Calculated properties

SnIn2Ca3 (space group Cmmm, No. 65)
functional: DFT-HSE06
calculated band gap: 0.00 eV

CaLa2YRu (space group P4/mmm)
functional: DFT-HSE06
calculated band gap: 0.00 eV

CdSr2H6 (space group Fm-3m, No. 225), on the lattice of Ba2CdH6
functional: DFT-HSE06
calculated band gap: 2.01 eV

GaPOS3 (space group P1), -1.2% uniaxial strain along [001]
functional: evGW@r2SCAN
calculated band gap: 5.38 eV

MnSb2 (space group I4/mcm, No. 140)
functional: PBEsol+SOC
calculated band gap: 0.00 eV

InGa2AsSb2 (space group Imm2, No. 44), +3% uniaxial strain along [001]
functional: DFT-PBEsol
calculated band gap: 0.00 eV

TaNb2Mo5 (space group I4/mmm)
functional: DFT-HSE06
calculated band gap: 0.00 eV

AgCu (space group P4/nmm, No. 129)
functional: DFT-HSE06
calculated band gap: 0.00 eV

RuGe (space group Pnma, No. 62), on the lattice of NiGe
functional: DFT-r2SCAN
calculated band gap: 0.00 eV
lab value: unstrained RuGe (B20 cubic, P213): band gap 0.15 eV (ceramic, electrical resistivity)

KTlF2 (space group R-3m, No. 166)
functional: CAM-B3LYP
calculated band gap: 7.57 eV

CdHg3S3Te (space group Pmn21)
functional: HSEsol
calculated band gap: 0.64 eV

HgAg2GeSe2Te2 (space group Fmm2, No. 42), +1.5% uniaxial strain along [100]
functional: DFT-r2SCAN
calculated band gap: 0.00 eV

Cd4SSe3 (space group Pm), +1.6% biaxial strain in the (001) plane
functional: HLE17
calculated band gap: 1.51 eV

V2Ir3Al (space group P4/mmm)
functional: HISS
calculated band gap: 0.00 eV

CdZn3SSeTe2 (space group Cm, No. 8)
functional: mBJ
calculated band gap: 1.97 eV

Ti4CdC2P (space group P-6m2)
functional: BLYP
calculated band gap: 0.00 eV

Zn2Sr2O2SeTe (space group P3m1, No. 156)
functional: WC
calculated band gap: 0.90 eV

Zn2CdMgS4 (space group I-42m, No. 121), +0.75% uniaxial strain along [110]
functional: DFT-HSE06
calculated band gap: 3.21 eV

AlB2PAs2 (space group Imm2, No. 44)
functional: DFT-HSE06
calculated band gap: 1.33 eV

Ti2YGe2 (space group I4/mmm, No. 139)
functional: DFT-r2SCAN
calculated band gap: 0.00 eV

NH4At (space group Imm2, No. 44)
functional: DFT-HSE06
calculated band gap: 3.89 eV

AlLa (space group Pm-3m, No. 221)
functional: GAM
calculated band gap: 0.00 eV
lab value: AlLa (Cmcm): band gap 0 eV (a metal, no gap)

ZrTiB2 (space group Amm2, No. 38), on the lattice of TiTaB2
functional: DFT-PBEsol
calculated band gap: 0.00 eV

wurtzite GaP (space group P6_3mc, No. 186), at 2 GPa
functional: DFT-PBEsol
calculated band gap: 1.36 eV
lab value: GaP (P63mc): band gap 2.19 eV (nanostructure, film, 10 K, photoluminescence excitation)